Task: estimate the HSE06 hybrid DFT result for BaIn6Ga2 [P4/mmm].
Answer: volume 27 Å³ per atom

Q: What does PBEsol+SOC give for Li substituting for Mg in MgAg2Zn [Fm-3m] (1 in 8)?
A: The mean density of states in a window of roughly ±0.4 eV centred on E_F is 0.276 states/eV per atom.

Q: What does PBEsol+D3(BJ) give for monoclinic Bi2GaIn2SbSe9 [Cm]?
A: The average electron effective mass is 0.15 m_0.

Task: estimate the DFT (PBEsol) result for the neutral P self-interstitial (P(i)) in rhombohedral Ga5InP6 [R3] (cell size N_atoms = 24).
Answer: calculated maximum gap around the Fermi energy 0.272 eV and calculated energy gap between occupied and unoccupied states 0.000 eV

Task: estimate the DFT (PBEsol) result for orthorhombic BaCaMnTe3 [Cmcm] (remark: not the ground state).
Answer: largest local magnetic moment (spin contribution) 4.200 Bohr magnetons

Q: What does r2SCAN meta-GGA give for a (110)-oriented film of La3PdZn (film thickness ~10 Å, plane indexed on the ordered lattice)?
A: The mean density of states in a window of roughly ±0.2 eV centred on E_F is 0.901 states/eV per atom.

Q: What does r2SCAN meta-GGA give for hcp gold [P63/mmc]?
A: The a-axis length is 2.892 Å, the unit cell dimension c is 4.868 Å, the D_calc is 18.55 g cm⁻³, the nearest-neighbor distance averaged over all atoms is 2.892 Å and the mean nearest-neighbour (NN) distance of gold for a coordination number of 12 is 2.922 Å.
When it is measured, a = 2.9, c = 4.88 Å (diffraction). When Au (Fm-3m) is measured, the density is 19.2 g/cm³ (293 K).

Task: estimate the HSE06 hybrid DFT result for the (100) surface of HfSbTe [Immm] (7.7 Å film).
Answer: mean density of states in a window of roughly ±0.2 eV centred on E_F 0.263 states/eV per atom

Q: What does r2SCAN meta-GGA give for Al substituting for Ge (site 1 of 3) in La2Ni3MnGe4 [P-4m2] (1 in 16)?
A: The a-axis length is 4.184 Å, the unit cell dimension c is 10.11 Å, the average nearest-neighbor distance at the 4-coordinate dopant site is 2.442 Å and the per-atom volume change ΔV/V_0 is 0.045 %.

Q: What does HSE12s give for a (100)-oriented film of Co3Si (thickness ~8 Å, Fe replacing the outermost Co atoms) (remark: doubtful: the cells may differ in a second way, such as a distortion that only some of them made, so their differences needn't come from the stated change)?
A: The workfunction is 4.5 eV.

Task: estimate the MS-PBEl result for a neutral He interstitial in SrPdZnGe2 [I-4m2] (25-atom cell).
Answer: mean density of states in a window of roughly ±0.4 eV centred on E_F 0.321 states/eV per atom

Q: What does DFT (PBEsol) give for an Al substitutional on Zn (Al(Zn)) (site 1 of 2) in tetragonal Cd2Hg3S8Zn3 [P-4] (1 of 6 replaced)?
A: The energy of substitution is -0.2 eV.

Task: estimate the HSE06 hybrid DFT result for a neutral Se vacancy (V(Se)) (site 3 of 4) in triclinic B2K2Se7 [P-1] (cell size N_atoms = 44).
Answer: calculated maximum gap around the Fermi energy 2.728 eV and calculated energy gap between occupied and unoccupied states 2.728 eV

Task: estimate the DFT (PBEsol) result for monoclinic GaO5SrTa [C2/c].
Answer: volume 14 Å³ per atom

Q: What does r2SCAN meta-GGA give for a (101) film of CoAu5 (about 11 Å thick ({331} on the underlying cubic axes), with Zn for the outermost Au)?
A: The magnetization M is 0.3 Bohr magnetons per atom.

Task: estimate the DFT (PBEsol) result for tetragonal GeIn3 [I4/mmm].
Answer: formation enthalpy 0.1 eV per atom